{"compound": "AuMo2S4Br", "space_group": "Pmm2", "method": "r2SCAN", "atomic volume [Å³/atom]": 22.2}
{"compound": "Cs2RbCl3", "space_group": "P4/mmm", "method": "r2SCAN+rVV10", "net magnetization [μ_B/atom]": 0.00}
{"compound": "A-type praseodymium(III) oxide", "space_group": "P-3m1", "method": "the free ion's multiplets", "μ_eff (free f ion, 300 K) [Bohr magnetons]": 3.6}
{"compound": "half-Heusler TiPtSn", "method": "r2SCAN+rVV10", "density ρ [g/cm³]": 10.22, "cohesive energy [eV per atom]": 5.73}
{"compound": "Na10Mn13P12", "space_group": "Pmm2", "system": "transition: Curie", "method": "r2SCAN linear response", "Curie-Weiss temperature from linear response [K]": -2920}
{"compound": "ZrTaIr2", "space_group": "Cmcm", "method": "PBE", "computed band-gap energy [eV]": 0.00}
{"compound": "Rb2SF6", "space_group": "C2/m", "method": "HSE06", "computed band-gap energy [eV]": 6.30}
{"compound": "CsC7P", "space_group": "C2/m", "method": "r2SCAN+rVV10", "formation energy per atom [eV per atom]": -0.04}
{"compound": "LiSc2Ag", "space_group": "P4/nmm", "method": "PBE", "net magnetization [μ_B/atom]": 0.11}
{"compound": "K2CuAuBr6", "space_group": "P2_1/c", "method": "r2SCAN+rVV10", "net magnetization [μ_B/atom]": 0.00}
{"compound": "BaMnSbF", "space_group": "P4/nmm", "method": "HSE06", "computed band-gap energy [eV]": 1.54}
{"compound": "ZrMn6Ga2Ge4", "space_group": "P6/mmm", "method": "r2SCAN", "largest atomic magnetic moment [Bohr magnetons]": 2.48, "magnetization [T]": 0.81, "modulus of the electron spin polarization P(E_F) [%]": 26, "energy gain of the FM state over the most stable alternative spin configuration [meV per magnetic atom]": 20.6}
{"compound": "lanthanum cobaltite", "space_group": "P6_3mc", "method": "PBE", "computed band-gap energy [eV]": 1.02, "experiment": "LaCoO3 (R-3c): band gap 0.3 eV (at an unstated temperature, by optical conductivity)"}
{"compound": "Zn2PdO4", "space_group": "Imma", "method": "r2SCAN", "net magnetization [μ_B/atom]": 0.00}
{"compound": "CaNi3Sn2", "space_group": "P-62m", "method": "r2SCAN", "density ρ [g/cm³]": 7.14, "energy relative to the most stable decomposition products [meV/atom]": 3, "cohesive energy [eV per atom]": 4.11, "total density of states (TDOS) at E_F [per eV per atom]": 0.40}
{"compound": "cesium borohydride", "space_group": "F-43m", "method": "r2SCAN", "net magnetization [μ_B/atom]": 0.00}